DFT results

Q: What does r²SCAN give for tetragonal LaAg₃Al (space group No. 107)?
A: The colour CIELAB (L*) is 84, the colour CIELAB (a*) is -1, the colour CIELAB (b*) is 8 and the colour CIELAB (C*) is 8.

Q: What does r2SCAN shifted to the HSE06 gap give for AgBiCr4O14 (space group I4)?
A: The onset of direct absorption at 1 per μm is 3.23 eV, the calculated onset above band gap is 0.05 eV, the onset of direct absorption at 10 per μm is 3.41 eV, the direct absorption at 589 nm is 0.00 per μm and the efficiency of an ideal solar cell 0.5 μm thick by direct absorption is 2.6 %.

Q: What does r2SCAN+rVV10 give for tetragonal SrMnSb₂ (space group No. 129)?
A: The largest spin moment within a sphere is 4.13 μB.
In experiments on SrMnSb2 (orthorhombic Pnma), the ordered moment is 4 μB (single crystal, for Mn, 80 K, single-crystal neutron diffraction).

Q: What does r²SCAN give for orthorhombic CaNiSn (space group No. 62)?
A: The mean Bader basin volume (Ca) is 14.0 Å³, the mean Bader basin volume (Ni) is 20.1 Å³ and the mean Bader basin volume (Sn) is 28.3 Å³.

Task: estimate the r²SCAN result for π-gadolinium borate (space group No. 15).
Answer: distance to the next valence band of its spin 0.05 eV

Task: estimate the r2SCAN+rVV10 shifted to the HSE06 gap result for triclinic C₂₆H₁₆N₄O₄ (space group No. 2).
Answer: calculated onset above band gap 0.01 eV, onset of direct absorption at 10 per μm 2.87 eV, direct absorption at 589 nm 0.00 per μm and efficiency of an ideal solar cell 0.5 μm thick by direct absorption 14.0 %

Task: estimate the r²SCAN result for TlGaF4 (space group C2/c).
Answer: hole mass (at 4° from c) 3.4 m_e, hole mass (along b) 5.2 m_e and hole mass (at 4° from the normal to the bc plane) 20 m_e

Q: What does r²SCAN give for trigonal Li₆Hf₂ZrN₆ (space group No. 162)?
A: The mean Bader charge (Li) is 0.85 e, the mean Bader charge (Hf) is 2.35 e, the mean Bader charge (Zr) is 2.31 e and the mean Bader charge (N) is -2.02 e.

Q: What does r²SCAN give for K2HfIrO6 (space group Fm-3m)?
A: The volume is 13 Å³/atom.

Q: What does r²SCAN give for orthorhombic YbPdIn₄ (space group No. 63)?
A: The width of hyperbolic range is 0.00 eV and the mean interband ε2 from 800 to 2500 nm is 50.

Q: What does r2SCAN+U give for monoclinic MnH₂CPO₆ (space group No. 12)?
A: The elastic constant (C44) is 5.3 GPa, the elastic constant (C55) is 48.2 GPa, the elastic constant (C66) is 17.6 GPa, the elastic constant (C15) is -16.0 GPa, the elastic constant (C25) is -14.8 GPa and the elastic constant (C35) is 0.4 GPa.

Task: estimate the HSE result for thortveitite-type manganese(II) pyrophosphate.
Answer: calculated band gap 5.4 eV

Q: What does r2SCAN+rVV10 shifted to the HSE06 gap give for triclinic Tl₂AuInBr₆ (space group No. 1)?
A: The refractive index at long wavelengths is 2.19, the electronic permittivity is 4.82, the refractive index at 589 nm is 2.31, the birefringence at long wavelengths is 0.112, the birefringence at 589 nm is 0.115 and the Abbe number is 13.

Q: What does r²SCAN give for Li4Y3SbSe8 (space group R-3m)?
A: The formation energy is -1.6 eV/atom.

Task: estimate the r2SCAN+rVV10 result for rhombohedral Y₈CAs₃Te₄ (space group No. 166).
Answer: states at Fermi level with spin-orbit coupling 0.37 per eV per atom

Q: What does r²SCAN give for rhombohedral Ba₄ZrTi₃O₁₂ (space group No. 166)?
A: The distance to the next valence band is 0.10 eV.

Task: estimate the r²SCAN result for tetragonal Sr₂CuRhO₆ (space group No. 87).
Answer: states at the Fermi level per eV per atom of its element (Sr 4d) 0.030, states at the Fermi level per eV per atom of its element (Cu 3d) 0.33, states at the Fermi level per eV per atom of its element (Rh 4d) 0.70 and states at the Fermi level per eV per atom of its element (O 2p) 0.15

Q: What does r²SCAN give for monoclinic NbNi₂Pt₂ (space group No. 15)?
A: The permittivity at 633 nm (ε1) is 2.6 and the permittivity at 633 nm (ε2) is 36.

Q: What does r²SCAN give for orthorhombic Ba₃AlO₄F (space group No. 62)?
A: The field gradient Vzz (Al) is -1.17 ×10²¹ V/m², the field gradient's asymmetry (Al) is 0.31, the quadrupole coupling size (Al) is 4.14 MHz, the highest NQR line (Al) is 1.22 MHz, the field gradient Vzz (F) is -1.14 ×10²¹ V/m² and the field gradient's asymmetry (F) is 0.99.

Task: estimate the r²SCAN result for TiPt2Au (space group Pmmn).
Answer: mean Bader charge (Ti) 1.67 e, mean Bader charge (Pt) -0.63 e and mean Bader charge (Au) -0.41 e

Q: What does r2SCAN + spin-orbit coupling give for rhombohedral Mg₂TeI₂ (space group No. 166)?
A: The valence spin splitting is 0.00 meV, the valence spin splitting coefficient α is 0.00 eV Å, the conduction spin splitting is 0.00 meV and the conduction spin splitting coefficient α is 0.00 eV Å.

Q: What does r²SCAN give for YAuSi2 (space group Cmcm)?
A: The mean Bader charge (Y) is 1.68 e, the mean Bader charge (Au) is -0.92 e and the mean Bader charge (Si) is -0.38 e.

Task: estimate the r2SCAN+U+rVV10 result for Cs2MnBr2Cl4 (space group I4/mmm).
Answer: field gradient Vzz (Cl) 19.3 ×10²¹ V/m², field gradient's asymmetry (Cl) 0.01, quadrupole coupling size (Cl) 38.0 MHz and highest NQR line (Cl) 19.0 MHz

Q: What does r²SCAN give for tetragonal VNiGa (space group No. 107)?
A: The states at the Fermi level per eV per atom of its element (V 3d) is 0.98, the states at the Fermi level per eV per atom of its element (Ni 3d) is 0.84, the states at the Fermi level per eV per atom of its element (Ga 4s) is 0.031 and the states at the Fermi level per eV per atom of its element (Ga 4p) is 0.14.

Task: estimate the r²SCAN result for La2GaAl (space group Amm2).
Answer: interband ε2 (0.5 eV) 37, interband ε2 (0.75 eV) 44, interband ε2 (1 eV) 30, interband ε2 (1.25 eV) 19, interband ε2 (1.5 eV) 18 and interband ε2 (2 eV) 23

Task: estimate the r2SCAN+U result for RbCuMn2Cl7 (space group I-4m2).
Answer: nearest neighbours (Cu–Cl) 2.34 Å, nearest neighbours (Mn–Cl) 2.44 Å and nearest neighbours (Rb–Cl) 3.41 Å

Q: What does r2SCAN+rVV10 give for monoclinic Cs₃PmBi₂Te₆ (space group No. 12)?
A: The volume is 41 Å³/atom.

Q: What does r²SCAN give for tetragonal LaAg₆Si₂ (space group No. 123)?
A: The mean Bader basin volume (La) is 21.7 Å³, the mean Bader basin volume (Ag) is 18.3 Å³ and the mean Bader basin volume (Si) is 18.4 Å³.

Task: estimate the r²SCAN result for NaHSO4 (space group P21/c).
Answer: quadrupole coupling size (H) 0.200 MHz, highest NQR line (H) 0.158 MHz, field gradient Vzz (S) 5.55 ×10²¹ V/m², field gradient's asymmetry (S) 0.22, quadrupole coupling size (S) 9.31 MHz and highest NQR line (S) 4.69 MHz

Task: estimate the r²SCAN result for orthorhombic HfWGa (space group No. 59).
Answer: mean interband ε2 from 800 to 2500 nm 34

Q: What does r²SCAN give for Pt3CuGa (space group C2/c)?
A: The absorption of a small sphere in water (400 to 700 nm) is 19 μm²/μm³ and the absorption of a small sphere in water (700 to 1350 nm) is 4.8 μm²/μm³.

Q: What does r2SCAN+rVV10 give for TmSb (space group Pm-3m)?
A: The absorption of a small sphere in water (400 to 700 nm) is 14 μm²/μm³ and the absorption of a small sphere in water (700 to 1350 nm) is 12 μm²/μm³.